HfGeSi4N8 (space group Pm), -1.2% biaxial strain in the (001) plane; DFT (PBEsol); longest Hf–neighbour distance in the first coordination sphere 2.022 angstrom; lattice strain Δd/d_0 of the (001) planes 0.789 %
TiTa3Nb2C3 (space group #8), under biaxial strain of +1% in the (001) plane; r2SCAN meta-GGA; calculated electronic band gap 0.0 eV
CdHgZn6S8 (space group #156); DFT (PBEsol) (remark: without LO-TO splitting); maximum zone-center phonon frequency (no LO-TO splitting) 344 cm⁻¹
NbMoCSi (space group #156); DFT (PBEsol); minimum optical phonon frequency ω_min at the Γ point (imaginary modes negative) 175.3 cm⁻¹
Co4GaGe3 (space group R3); MACE-MPA-0 (machine-learned potential); formation energy per atom -0.2 eV atom⁻¹
Ru2CoPtSi8 (space group #99); DFT (PBE); ρ_calc 6.356 g/cm3; average nearest-neighbour interatomic distance 2.403 angstrom; lattice parameter a 3.840 angstrom; c-axis length 12.06 angstrom; average distance from the Pt site to its 8 nearest neighbors 2.518 angstrom
BaCeNCl3 (space group #46); DFT (PBE); formation energy per atom -2.0 eV atom⁻¹
Sr3Hf2SnO9 (space group P4/mmm), at 7.5 GPa; r2SCAN meta-GGA; ΔV/V -3.846 %
PdNiSi2 (space group #26), under biaxial strain of -1% in the (100) plane; DFT (PBE); density of states within about 0.2 eV of the Fermi energy 0.251 states/eV per atom; E_strained − E_unstrained 1.665 meV atom⁻¹; average of the two in-plane principal stresses (tension taken as positive) -2.006 GPa
Co4N (space group #221), ferromagnetic (111) planes stacked antiferromagnetically; DFT (PBEsol); ρ_calc 8.541 g/cm3; average nearest-neighbour interatomic distance 1.973 angstrom
TaNbSe5 (space group I4mm), at 2 GPa; WC; density of states within about 0.2 eV of the Fermi energy 0.503 states/eV per atom
In3Ga5N8 (space group #6), under biaxial strain of +1% in the (001) plane; GFN1-xTB (tight binding); mean atomic volume 15 Å3/atom
Zr3Ag3Hg2 (space group Pmm2); AM05 (remark: doubtful: it includes the strain energy of another functional's geometry); formation energy per atom 0.0 eV atom⁻¹
GeSi2 (space group #164); DFT (PBE) (remark: without LO-TO splitting); maximum zone-center phonon frequency (no LO-TO splitting) 481 cm⁻¹
NiSi (space group #59), uniaxially strained by -1.5% along [100]; r2SCAN meta-GGA; mean atomic volume 11 Å3/atom; vs expt.: unstrained NiSi (Pnma): volume = 12.15 Å³/atom (diffraction)
TlYGe2N4 (space group I-4); DFT (PBEsol); mean atomic volume 14 Å3/atom
HfSnO4 (space group P2/c); DFT (PBE); ρ_calc 8.030 g/cm3; average nearest-neighbour interatomic distance 2.063 angstrom; lattice parameter a 4.865 angstrom; unit-cell parameter b 5.806 angstrom; c-axis length 5.290 angstrom; conventional-cell β 91.02 deg
SnS2 (space group #205); PET-MAD-S 1.6 (machine-learned potential) (remark: without LO-TO splitting); maximum zone-center phonon frequency (no LO-TO splitting) 319 cm⁻¹; vs expt.: SnS2 (P-3m1): highest zone-centre phonon = 339 cm⁻¹ (single crystal, room-temperature far-infrared reflectivity)
Sb2S3, sheet, +2% biaxial strain in its plane; BLYP+D3; E_strained − E_unstrained 3.530 meV atom⁻¹; average in-plane stress σ_2D (+ tensile, − compressive) 0.829 N/m
Mg3ZrSn2O9 (space group P-3m1); DFT (PBE); formation energy per atom -1.9 eV atom⁻¹
Mg10Al3Cd (space group Cm); DFT (PBE); formation energy per atom 0.0 eV atom⁻¹
AlHg (space group #187); DFT (PBE); minimum optical phonon frequency ω_min at the Γ point (imaginary modes negative) 59.73 cm⁻¹
GdScFe4 (space group #216), at p = 12 GPa; DFT (PBE) (remark: not the ground state); magnetic moment per atom 2.0 μB per atom
AlGaAsP (space group #25), under biaxial strain of -2.4% in the (010) plane; r2SCAN meta-GGA; directional harmonic mean hole mass ⟨1/m_h*⟩⁻¹ 0.256 mₑ; E_strained − E_unstrained 14.05 meV atom⁻¹; average of the two in-plane principal stresses (tension taken as positive) -4.444 GPa
Al3As3N8 (space group #6); SevenNet-l3i5 (machine-learned potential) (remark: without LO-TO splitting); maximum zone-center phonon frequency (no LO-TO splitting) 940 cm⁻¹
In5PAs4 (space group I-4), +2% biaxial strain in the (001) plane; DFT (PBEsol); lattice strain Δd/d_0 of the (001) planes -2.314 %
Ta6NbC7 (space group #166); PET-MAD-S 1.6 (machine-learned potential) (remark: without LO-TO splitting); maximum zone-center phonon frequency (no LO-TO splitting) 618 cm⁻¹
Ir4In5Ga3 (space group #215); r2SCAN meta-GGA; mean atomic volume 20 Å3/atom
Mg6S4SeTe (space group #156); DFT (PBEsol); ρ_calc 2.692 g/cm3; average nearest-neighbour interatomic distance 2.481 angstrom; lattice parameter a 4.116 angstrom; c-axis length 20.20 angstrom; average distance from the Mg site to its 4 nearest neighbors 2.527 angstrom
Li2ZnAl (space group #225); DFT (PBE); ρ_calc 2.914 g/cm3; average nearest-neighbour interatomic distance 2.699 angstrom; lattice parameter a 6.233 angstrom; average distance from the Zn site to its 8 nearest neighbors 2.699 angstrom
Zn2SeTe (space group #156); r2SCAN meta-GGA; mean atomic volume 25 Å3/atom
ZrMoCN (space group #156), [11-20]–[1-100] shear strain: +3.38%; SCAN; calculated electronic band gap 0.0 eV